Computed values

Compound, Symmetry, Case, Method, Remark, Result, expt.
Al2GaInS6, R3, "Hg-on-Al substitution (HgAl) (site 1 of 2), 1 in 6", PBEsol, "doubtful: the moment doesn't fit the electron count, so bands are partly filled on this k-mesh", cell spin magnetic moment 0.750 Bohr magnetons; max. atomic spin moment m_s 0.057 Bohr magnetons, -
Cd2SeTe, I-42d, -, r2SCAN, -, unit-cell parameter a 6.349 Å; cell length c 12.68 Å, -
W2TiMoS8, Pmm2, "O substituting for S (next to 2 Mo and 1 W), 1 in 32", GFN1-xTB (tight binding), -, electronic density of states near the Fermi level (within about 0.4 eV) 0.376 states/eV per atom, -
Fe4RuTi5, P4/mmm, -, PBEsol, -, elastic tensor component C33 419.6 GPa; elastic tensor component C44 77.44 GPa; Hill-averaged Poisson ratio 0.293; v_L (polycrystal) 6.937 km/s; transverse wave speed c_T in a polycrystalline solid 3.752 km/s; elastic Debye temperature θ_D 533.4 K, -
WTaSSe3, P-3m1, -, HSE06+D3(BJ), -, electronic density of states near the Fermi level (within about 0.4 eV) 0.278 states/eV per atom, -
NbTa2 (10-10), P-3m1, 4.0 Å film, r2SCAN, -, electronic density of states near the Fermi level (within about 0.2 eV) 1.582 states/eV per atom, -
In3NAsSb (010), Cm, 8.2 Å film, LDA, doubtful: it includes the strain energy of another functional's geometry, surface energy 0.6 J/m2, -
CdGa2Se2Te2, P1, -, MACE-MPA-0+D3(BJ) (machine-learned potential), -, formation enthalpy -0.5 eV per atom, -
InIr2U2, P4/mbm, -, PBEsol+SOC, -, electronic density of states near the Fermi level (within about 0.4 eV) 1.916 states/eV per atom; max. atomic spin moment m_s 0.419 Bohr magnetons; maximum absolute m_orb over all atomic sites 0.718 Bohr magnetons, -
ScPdAuAg, I-4m2, "(100) surface, 4.0 Å film", r2SCAN, doubtful, electronic density of states near the Fermi level (within about 0.2 eV) 0.441 states/eV per atom, -
Nb2SSe3, P-6m2, "Ta-on-Nb substitution (TaNb) (site 1 of 3), 1 in 12", HSE06+D3(BJ), -, substitution energy -0.1 eV, -
MgBaSi, Pnma, -, revM06, -, V/N 28 Å³ per atom, MgBaSi (P4/nmm): volume 27.88 Å³/atom (diffraction)
matlockite-type TbOCl (100), -, 5.8 Å film, PBEsol, -, net magnetization 2.0 μ_B/atom, -
Al4CuIr3La2, C222, "neutral Al self-interstitial (Al_i), 30-atom cell, from the pure elements", PET-OMAD-S (machine-learned potential), -, ΔE_f 0.7 eV, -
HgCd4S4Se (11-20), R3m, 6.2 Å film, r²SCAN+D3(BJ), -, E_vac − E_VBM 5.9 eV, -
MnBaP (100), P4/nmm, 3.8 Å film, HSE06, -, electronic density of states near the Fermi level (within about 0.2 eV) 0.361 states/eV per atom; max. atomic spin moment m_s 3.366 Bohr magnetons, -